{"formula": "Ti2MoNi", "sg": "Fm-3m", "case": "on the lattice of Ti2MoAl", "xc": "DFT (r2SCAN)", "density of states within about 0.2 eV of the Fermi level [states/eV per atom]": 0.481, "mean Fermi velocity [10⁵ m/s]": 3.369, "spin polarisation near the Fermi level [%]": 19.92, "largest spin moment on one atom [μB]": 0.348, "Drude plasma energy (mean over directions) [eV]": 3.063, "resistivity times mean free path, ρλ (mean over directions) [10⁻¹⁶ Ω m²]": 21.82}
{"formula": "L12 trinickel aluminide", "case": "+2.4% (110) biaxial strain", "xc": "DFT-PBEsol", "density of states within about 0.2 eV of the Fermi level [states/eV per atom]": 0.922, "mean Fermi velocity [10⁵ m/s]": 2.334, "spin polarisation near the Fermi level [%]": -40.68, "largest spin moment on one atom [μB]": 0.261, "energy relative to the unstrained cell [meV/atom]": 15.32, "mean in-plane stress, positive in tension [GPa]": 9.043, "observed": "unstrained Ni3Al (cubic Cu3Au type (L1_2), Pm-3m): ordered moment = 0.075 μB (for Ni, magnetisation)"}
{"formula": "trigonal ZrHfSe₃Te", "sg": "#156", "case": "-1% (0001) biaxial strain", "xc": "hybrid DFT (HSE06)", "density of states within about 0.2 eV of the Fermi level [states/eV per atom]": 0.101}
{"formula": "tetragonal Pt₄Nb₃", "sg": "#139", "xc": "r²SCAN-L", "density of states within about 0.2 eV of the Fermi level [states/eV per atom]": 0.629}
{"formula": "tetragonal MgGaZnTa", "sg": "#119", "xc": "DFT-PBEsol", "density of states within about 0.2 eV of the Fermi level [states/eV per atom]": 0.773, "mean Fermi velocity [10⁵ m/s]": 3.330, "shear modulus (Hill average) [GPa]": 53.78, "Young's modulus (Hill average) [GPa]": 139.0, "elastic constant C11 [GPa]": 169.6, "elastic constant C12 [GPa]": 63.06}
{"formula": "L12 AlCu₃", "xc": "MS2", "density of states within about 0.2 eV of the Fermi level [states/eV per atom]": 0.293, "mean Fermi velocity [10⁵ m/s]": 10.68}
{"formula": "cubic TaBaO₃", "sg": "#221", "case": "lattice fixed to that of BaScO₃", "xc": "LDA (VWN)", "density of states within about 0.2 eV of the Fermi level [states/eV per atom]": 0.256}
{"formula": "orthorhombic Ni₂Nb", "sg": "#63", "case": "under biaxial strain of +1.6% in the (001) plane, other dimensions fixed", "xc": "LAK", "density of states within about 0.2 eV of the Fermi level [states/eV per atom]": 0.520}
{"formula": "Hf2InN", "sg": "P63/mmc", "xc": "DFT-PBEsol", "density of states within about 0.2 eV of the Fermi level [states/eV per atom]": 0.354, "shear modulus (Hill average) [GPa]": 96.71, "Young's modulus (Hill average) [GPa]": 240.8, "elastic constant C11 [GPa]": 286.6, "elastic constant C12 [GPa]": 80.69, "elastic constant C13 [GPa]": 106.7}
{"formula": "MoCu", "sg": "Pmmn", "case": "on the lattice of TaCu", "xc": "WC", "density of states within about 0.2 eV of the Fermi level [states/eV per atom]": 0.830, "mean Fermi velocity [10⁵ m/s]": 3.297}
{"formula": "rhombohedral PbPd₅", "sg": "#155", "xc": "AM05", "density of states within about 0.2 eV of the Fermi level [states/eV per atom]": 0.699}
{"formula": "monoclinic Mo₂TiZrSi₄", "sg": "#6", "xc": "DFT (r2SCAN)", "density of states within about 0.2 eV of the Fermi level [states/eV per atom]": 0.488}